First-principles data

## CdS (space group R3m)
DFT-r2SCAN results
calculated band gap: 1.6 eV
observed: CdS (phase not stated): band gap 2.4 eV (bulk macrocrystals)

## Pb2CdSnTe4 (space group P4mm), P4mm order with 29% unlike pairs
MS-B86bl results
calculated band gap: 0.0 eV

## monoclinic PdSiSe3 (space group C2/m, #12)
evGW0@r2SCAN results
calculated band gap: 2.2 eV

## trigonal Rh4NiCu (space group P3m1, #156)
DFT-PBEsol results
calculated band gap: 0.0 eV

## α-oxygen (space group C2/m, #12), initial space group C2/c
OFR2 results
calculated band gap: 2.0 eV

## tetragonal Co4Pt5Cu (space group P4/mmm, #123)
HISS results
calculated band gap: 0.0 eV

## monoclinic Fe3Pt2Ni (space group C2/m, #12), 9 GPa
vdW-DF-C09 results
calculated band gap: 0.0 eV

## InAl3P3Sb (space group Pmm2), -1% uniaxial strain along [001]
HSE06@PBE results
calculated band gap: 1.6 eV

## monoclinic C3H3BrN2O3 (space group P21/m, #11), biaxial ε_∥ = -0.5%, (100) plane
HSE06+D3 results
calculated band gap: 4.3 eV

## Ga2Se2Te (space group I41md)
MS-PBEl results
calculated band gap: 2.0 eV

## orthorhombic lithium tantalate (space group Pnma, #62), 6 GPa
DFT-HSE06 results
calculated band gap: 4.5 eV
observed: LiTaO3 (R3c) at ambient pressure: band gap 4.53 eV (powder, diffuse reflectance)

## triclinic C26H26Br2N2O3 (space group P-1, #2)
MS0 results
calculated band gap: 1.2 eV